Au3In2Bi in Cmcm, (010) slab, slab thickness = 7.7 Å; GAM (remark: doubtful: it includes the strain energy of another functional's geometry); surface energy: 0.41 J/m²
Ga3AlN3P in P3m1, neutral vacancy on the Ga sublattice (site 4 of 6), 48-site supercell, all Δμ = 0 relative to the elemental phases; mBEEF (remark: doubtful: it includes the strain energy of another functional's geometry); formation energy: 5.75 eV
Sr2Au3Zn4Sn in P-4m2, neutral Zn vacancy (site 2 of 3), 30-atom cell; GGA-PBEsol; density of states within about 0.4 eV of the Fermi level: 0.418 states/eV per atom
ScAgSe2 in R3m, Te substitutional on Se (6-fold site), site fraction 1/14; HSE; calculated widest gap near the Fermi level: 1.714 eV; calculated gap between filled and empty levels: 1.714 eV
Mo2S3Se in Pmc21, neutral vacancy on the S sublattice (site 2 of 3), 24 atoms/cell; PBE0; calculated widest gap near the Fermi level: 1.454 eV; calculated gap between filled and empty levels: 1.454 eV; vs measured: Mo2S3Se (alloy, P63/mmc): optical gap 1.79 eV (1 layer, photoluminescence)
B-vanadia in C2/c; r²SCAN; calculated widest gap near the Fermi level: 1.638 eV; calculated gap between filled and empty levels: 1.638 eV; vs measured: V2O5 (Pmmn): band gap 2.2 eV
Pb4SnSe3TeS in Pm; GGA-PBEsol; volume: 28.6 Å³ per atom
Cu3SbSe4 in I-42m; r²SCAN+SOC; density of states within about 0.4 eV of the Fermi level: 0.335 states/eV per atom
Sc3Ga2N5, thin (001)-oriented layer, slab thickness ca. 8 Å, Miller indices {110} in the underlying cubic lattice, As substitution at the outermost N positions; r²SCAN; density of states within about 0.2 eV of the Fermi level: 0.257 states/eV per atom
Rh4Co in R-3m, (11-20) slab, slab thickness = 4.0 Å; r²SCAN; mean distance to the nearest neighbour: 2.487 Å; distance between the film's outermost nuclei: 2.540 Å; shortest distance between two atoms: 2.234 Å
RbICl in P-1, Ba substitutional on Rb, site fraction 1/10; BEEF-vdW; net spin moment of the cell: 1.003 μB; largest spin moment on one atom: 0.320 μB
LaZn2In, thin (001)-oriented layer, thickness: approx. 8 Å, indexing: ordered cell, substitution: Cd for outermost In; GGA-PBEsol; calculated band gap: 0.00 eV